Formula; Space group; Case; experimental value; Method; Remark; Result
Na2DyBiSe4; P2/m, #10; -; -; HSE06; 4f levels left out; "calculated band gap with spin-orbit coupling 1.83 eV; calculated least direct gap with spin-orbit coupling 1.97 eV"
Pb2TmSbO6; C2/m, #12; -; -; HSE06; 4f levels left out; "calculated band gap with spin-orbit coupling 3.10 eV; calculated least direct gap with spin-orbit coupling 3.22 eV"
KCuPuBr5; C2/c, #15; -; -; r2SCAN+rVV10; -; calculated band gap with spin-orbit coupling 0.87 eV
Cd0.35Zn0.65SnAs2; I-42d; random alloy; -; HSE06; -; "calculated band gap with spin-orbit coupling 0.49 eV; calculated gap bowing 0.11 eV"
K2SmBiSe4; P2/m, #10; -; -; HSE06; 4f levels left out; "calculated band gap with spin-orbit coupling 2.00 eV; calculated least direct gap with spin-orbit coupling 2.04 eV"
Bi2SnSe4; R-3m, #166; -; -; GW (G0W0@r2SCAN); -; "calculated band gap with spin-orbit coupling 0.26 eV; calculated least direct gap with spin-orbit coupling 0.26 eV"
Li4Tb3BiSe8; R-3m, #166; -; -; HSE06; 4f levels left out; calculated band gap with spin-orbit coupling 2.22 eV
Ba0.75Sr2.25GeO; Pnma, #62; random solid solution; -; HSE06; -; "calculated band gap with spin-orbit coupling 0.59 eV; calculated gap bowing 0.42 eV"
Sr2NpZrO6; C2/m; -; -; r2SCAN; -; calculated band gap with spin-orbit coupling 1.70 eV
PbHoCuSe3; Pnma; -; -; r2SCAN; 4f levels left out; "calculated band gap with spin-orbit coupling 1.07 eV; calculated least direct gap with spin-orbit coupling 1.34 eV"
Rb2Ho2PaSe6; C2/m, #12; -; -; r2SCAN+rVV10; 4f levels left out; calculated band gap with spin-orbit coupling 0.65 eV
Pb2HoAl3O8; Pn-3m, #224; -; -; r2SCAN; 4f levels left out; "calculated band gap with spin-orbit coupling 2.87 eV; calculated least direct gap with spin-orbit coupling 3.12 eV"
PmBiO2Br2; P4mm, #99; -; -; HSE06; 4f levels left out; "calculated band gap with spin-orbit coupling 2.77 eV; calculated least direct gap with spin-orbit coupling 3.11 eV"
KTlIrF6; P-31c, #163; -; -; r2SCAN; -; calculated band gap with spin-orbit coupling 0.71 eV
silver bismuth sulfide; R-3m, #166; -; AgBiS2 (alloy, Fm-3m): band gap 0.79 eV (photothermal deflection spectroscopy); GW (G0W0@r2SCAN); -; calculated band gap with spin-orbit coupling 0.77 eV
ErBiCl6; C2, #5; -; -; r2SCAN+rVV10; 4f levels left out; "calculated band gap with spin-orbit coupling 3.31 eV; calculated least direct gap with spin-orbit coupling 3.38 eV"
RbTl2TmCl6; R-3, #148; -; -; HSE06; 4f levels left out; "calculated band gap with spin-orbit coupling 4.80 eV; calculated least direct gap with spin-orbit coupling 4.80 eV"
Pb2SmAl3O8; Pn-3m; -; -; HSE06; 4f levels left out; "calculated band gap with spin-orbit coupling 3.55 eV; calculated least direct gap with spin-orbit coupling 3.85 eV"
TlPbErCl6; P-31c, #163; -; -; HSE06; 4f levels left out; "calculated band gap with spin-orbit coupling 4.24 eV; calculated least direct gap with spin-orbit coupling 4.27 eV"
TbBiI6; C2; -; -; HSE06; 4f levels left out; "calculated band gap with spin-orbit coupling 2.47 eV; calculated least direct gap with spin-orbit coupling 2.59 eV"
Sr2CuNpS5; Cmc21, #36; -; -; r2SCAN; -; calculated band gap with spin-orbit coupling 0.27 eV
NdBi3O4Br4; Amm2, #38; -; -; r2SCAN+rVV10; 4f levels left out; "calculated band gap with spin-orbit coupling 2.27 eV; calculated least direct gap with spin-orbit coupling 2.33 eV"
SrFeIrO5; P-1, #2; -; -; r2SCAN+U; -; calculated band gap with spin-orbit coupling 0.26 eV
AgTa2Se2S4; C2/m, #12; -; -; r2SCAN+rVV10; -; calculated band gap with spin-orbit coupling 0.00 eV